DFT results

## 2H-SiC (P63mc), (10-10) surface, 5.3 Å film, hydrogen-capped
r2SCAN results
valence band maximum below the vacuum level: 5.25 eV

## SnZnSe2 (R3m), sheet, 4 layers
PBE+D3(BJ) results
average nearest-neighbour interatomic distance: 2.562 angstrom
thickness excluding van der Waals radii: 28.33 angstrom
mean interlayer distance: 7.819 angstrom

## TiO2(B) (C2/m), (110) surface plane, 3.6 Å film
PET-OMat-S+D3(BJ) (machine-learned potential) results
surface energy γ: 0.74 J m⁻²
expt.: TiO2 (rutile, P42/mnm): mean surface energy 2.2 J/m² (surface enthalpy)

## (0001)-oriented ε-In2S3 surface, 11.9 Å film
PBE results
valence band maximum below the vacuum level: 6.75 eV

## HfTiSiGeO8 (I-4m2)
PBE results
mean high-frequency relative permittivity: 5.097
static refractive index n(0) averaged over directions: 2.258
birefringence (n_e − n_o): 0.064

## AgCl, (001) film, about 11 Å thick, with Li for the outermost Ag
PBEsol results
valence band maximum below the vacuum level: 5.25 eV

## Li3In (I4/mmm), (100) surface, 8.4 Å film
PBE results
workfunction: 3.42 eV

## MgZnAl4Se8 (F-43m)
SevenNet-l3i5 (machine-learned potential) results
E_f: -0.88 eV per atom

## In4AlP3Sb2 (R3m), (010) surface, 8.6 Å film
r2SCAN+D4 results
electron affinity: 3.89 eV

## (110)-oriented LiTiO2 surface (P4/mmm), 8.4 Å film
PBEsol results
calculated band-gap energy: 0.00 eV

## Ca5Si3 (Fmmm), Al substituting for Si (8-fold site), 1 in 12
PBEsol results
a-axis lattice constant: 10.75 angstrom
unit-cell edge length b: 10.74 angstrom
unit-cell edge length c: 14.62 angstrom
doped-site bond distance d_avg, averaged over the 8 nearest neighbours: 3.291 angstrom
relative change in volume per atom: 1.345 %

## (11-20)-oriented ScInAlN3 surface (P3m1), 9.4 Å film
PBEsol results
electron affinity: 3.84 eV

## In7PAs6 (R3)
HSEsol results
calculated maximum gap around the Fermi energy: 0.399 eV
calculated HOMO-LUMO gap: 0.399 eV

## CoAgIr (Imm2), (100) surface, 4.0 Å film
PBE results
remark: doubtful
spin polarization near E_F: -57.22 %

## rock-salt BaS
PBE+D3 results
remark: doubtful
volume per atom: 32.4 A^3/atom
expt.: volume 32.58 Å³/atom (diffraction)

## HfSSe (C2/m)
r2SCAN+D3(BJ) results
remark: doubtful
conduction-band effective mass: 0.50 m_0

## B2 KBr, Se_Br defect, 1 in 16
PBEsol results
ΔE_sub: 3.07 eV

## orthorhombic SnSe (Pnma), sheet, 2 layers
HSE06@PBE results
calculated smallest direct gap: 1.454 eV
expt.: bulk SnSe (Pnma): smallest direct gap 1.3 eV

## (010)-oriented AlIn5As6 surface (Cm), 12.8 Å film
PET-OMAD-S (machine-learned potential) results
surface energy γ: 0.52 J m⁻²

## Hf2Pt2S7Se (P1), neutral S vacancy (site 3 of 7), 24-atom cell
PBE+D3(BJ) results
calculated maximum gap around the Fermi energy: 0.373 eV
calculated HOMO-LUMO gap: 0.373 eV

## Mo2SeTe3 (P3m1), Br substituting for Se, 1 in 4
r2SCAN+D3(BJ) results
a-axis lattice constant: 3.491 angstrom
unit-cell edge length c: 13.82 angstrom
doped-site bond distance d_avg, averaged over the 3 nearest neighbours: 2.656 angstrom
relative change in volume per atom: 0.804 %

## (11-20)-oriented wurtzite InN surface (P6_3mc), 10.6 Å film
HSE06 results
calculated band-gap energy: 1.13 eV
expt.: bulk InN (P63mc): band gap 0.7 eV (approximate)

## CuAu-ordered AgInSe2 (P-4m2)
r2SCAN results
volume per atom: 28.0 A^3/atom
expt.: AgInSe2 (I-42d): volume 27.00 Å³/atom (diffraction)

## TaW3S4Se4 (P3m1)
r2SCAN+rVV10 results
density of states within about 0.4 eV of the Fermi energy: 0.186 states/eV per atom